DFT-LDA run on Y3GaN (space group Pm-3m, #221) (remark: without LO-TO splitting) finished: highest zone-center phonon = 469 cm-1
r2SCAN meta-GGA run on ZrO2 (zirconium(IV) oxide) (space group C2/m, #12), on the lattice of SnO2 (remark: without LO-TO splitting) finished: highest zone-center phonon = 814 cm-1 [experimental value: unstrained ZrO2 (monoclinic, P21/c): highest zone-centre phonon 753 cm⁻¹ (powder, Raman spectroscopy)]
MACE-MPA-0+D3(BJ) (machine-learned potential) run on N (elemental nitrogen) (space group P6_3/mmc, #194), at 0.5 GPa (remark: without LO-TO splitting) finished: highest zone-center phonon = 2428 cm-1 [experimental value: N2 (Pa-3) at ambient pressure: highest zone-centre phonon 2328 cm⁻¹ (Raman)]
r2SCAN meta-GGA run on BeMgZn2S4 (space group P-42m), -1.5% biaxial strain in the (100) plane, other dimensions held (remark: without LO-TO splitting) finished: highest zone-center phonon = 510 cm-1